Simulation summary

1. ZrBe2H (space group P-6m2): PBE atomic volume 10.2 Å³ per atom
2. KMg4Sb3 (space group R-3m): r2SCAN atomic volume 30.5 Å³ per atom
3. Ca2Au3Al (space group P63/mmc): PBE atomic volume 21.2 Å³ per atom
4. DyMoB3 (space group P21/m): PBE atomic volume 11.5 Å³ per atom
5. Sr2ZrTiO6 (space group Fm-3m): r2SCANh atomic volume 12.9 Å³ per atom
6. Ba2LuTaO6 (space group Fm-3m): HSE06 atomic volume 14.7 Å³ per atom
7. Ta2NiC (space group P4/nmm): r2SCAN atomic volume 12.9 Å³ per atom
8. Mn2Ni2GeSb (space group P-4m2): r2SCAN atomic volume 15.7 Å³ per atom
9. Cs2PbS2 (space group Ibam), no spin: PBE atomic volume 40.9 Å³ per atom
10. MnHAsO3 (space group P-1): r2SCAN+U atomic volume 14.9 Å³ per atom
11. TlBa2NbO6 (space group Fm-3m): PBE atomic volume 15.4 Å³ per atom
12. PdF2 (space group I41/amd): HSE06 atomic volume 15.5 Å³ per atom; vs experimental value: PdF2 (P42/mnm): volume 13.87 Å³/atom (diffraction)
13. KNaLu2Te4 (space group R-3m): r2SCAN+rVV10 atomic volume 31.8 Å³ per atom
14. Ba2CaF6 (space group Fm-3m): HSE06 atomic volume 16.7 Å³ per atom
15. Fe3Co2Ga (space group P-3m1): r2SCAN atomic volume 11.6 Å³ per atom
16. Pt3Tl2 (space group P63/mmc): r2SCAN atomic volume 19.6 Å³ per atom; vs experimental value: volume 19.11 Å³/atom (diffraction)
17. NaAgWO4 (space group P4122): HSE06 atomic volume 14.4 Å³ per atom
18. CaLaOCl3 (space group Cmmm): r2SCAN+rVV10 atomic volume 23.0 Å³ per atom
19. AcPtGe (space group P63/mmc): r2SCAN atomic volume 24.8 Å³ per atom
20. ThIn (space group Pm-3m): r2SCAN atomic volume 29.4 Å³ per atom; vs experimental value: ThIn (Pbcm): volume 29.22 Å³/atom (diffraction)
21. U2O2Se (space group P-3m1): HSE06 atomic volume 18.9 Å³ per atom
22. IrSi3BAs4 (space group P1): r2SCAN atomic volume 17.4 Å³ per atom
23. B2 ScRh: r2SCAN atomic volume 16.5 Å³ per atom; vs experimental value: volume 16.45 Å³/atom (diffraction)
24. YSbF8 (space group P2/m): PBE atomic volume 22.8 Å³ per atom